Calculated properties

DFT (PBE) gives WTa (Cmmm) (remark: doubtful: it includes the strain energy of another functional's geometry) a heat of formation of -0.04 eV per atom.

DFT (PBEsol) gives BaFe2Se3 (Pnma) (remark: not the ground state) a heat of formation of -0.80 eV per atom.

PET-OMat-S (machine-learned potential) predicts that NiRh3Cu2Al2 (Fmm2) has a heat of formation of -0.31 eV per atom.

MACE-MPA-0+D3(BJ) (machine-learned potential) gives a sheet of NiTiCl6 (R3) (1 layer) a heat of formation of -1.33 eV per atom.

DFT (PBE) gives Al3AsP2O12 (C2) a heat of formation of -2.44 eV per atom.

SevenNet-0 (machine-learned potential) predicts that Sn4Se3S (Pm-3m) has a heat of formation of -0.42 eV per atom.

SevenNet-l3i5 (machine-learned potential) gives CoPt (P2/m) a heat of formation of -0.08 eV per atom. In experiments on CoPt (P4/mmm), the formation enthalpy is -0.139 eV/atom (ordered).

MACE-MPA-0 (machine-learned potential) gives ZrPtGe2 (Pmn21) a heat of formation of -0.55 eV per atom.

DFT (PBE) predicts that D023 HfAl3 has a heat of formation of -0.40 eV per atom. In the lab, HfAl3 (I4/mmm) shows a formation enthalpy of -148 kJ/mol (powder, 300 K, high-temperature direct drop calorimetry).

DFT (PBEsol) predicts that VSiC2 (P3m1) (remark: doubtful: it includes the strain energy of another functional's geometry) has a heat of formation of 0.11 eV per atom.

DFT (PBEsol) predicts that GeSeS (I212121) has a heat of formation of -0.28 eV per atom.

DFT (PBE) gives ScTiCN (R3m) a heat of formation of -1.28 eV per atom.

DFT (PBEsol) gives Nb4C3 (R-3m) a heat of formation of -0.63 eV per atom.

DFT (PBEsol) predicts that YAl2Ge2 (P-3m1) has a heat of formation of -0.45 eV per atom.

DFT (PBEsol) gives KBiO3 (R-3c) a heat of formation of -1.18 eV per atom.

DFT (PBE) predicts that D022 VAl3 (I4/mmm) has a heat of formation of -0.29 eV per atom. When it is measured, the formation enthalpy is -111 kJ/mol (at 298 K, by calorimetry).

SCAN gives chalcopyrite AgGaSe2 (remark: doubtful: it includes the strain energy of another functional's geometry) a heat of formation of -0.48 eV per atom. When it is measured, the formation enthalpy is -239.4 kJ/mol (298 K, EMF).

PET-OMat-S (machine-learned potential) predicts that Ni2AuSn (Cmcm) has a heat of formation of -0.12 eV per atom.

MACE-MPA-0 (machine-learned potential) gives an atomically thin sheet of PtPdTe2Se2 (Pm) (1-layer-thick film) (remark: doubtful: it includes the strain energy of another functional's geometry) a heat of formation of -0.30 eV per atom.

AM05 predicts that C14 Laves phase Mg2Cu3Si (remark: doubtful: it includes the strain energy of another functional's geometry) has a heat of formation of -0.26 eV per atom.

DFT (PBEsol) gives Cd8SeS3Te4 (P3m1) a heat of formation of -0.45 eV per atom.

PBEsol+D3(BJ) predicts that Rb2LiInCl6 (R-3m) (remark: doubtful: it includes the strain energy of another functional's geometry) has a heat of formation of -1.81 eV per atom.

DFT (PBE) gives C40 TaSi2 (P6422) (remark: doubtful: it includes the strain energy of another functional's geometry) a heat of formation of -0.47 eV per atom. When TaSi2 (P6422) is measured, the formation enthalpy is -27.7 kcal/mol (C40, 298 K).

DFT (r2SCAN) predicts that Zr8C3N5 (Cm) (remark: doubtful: it includes the strain energy of another functional's geometry) has a heat of formation of -1.65 eV per atom.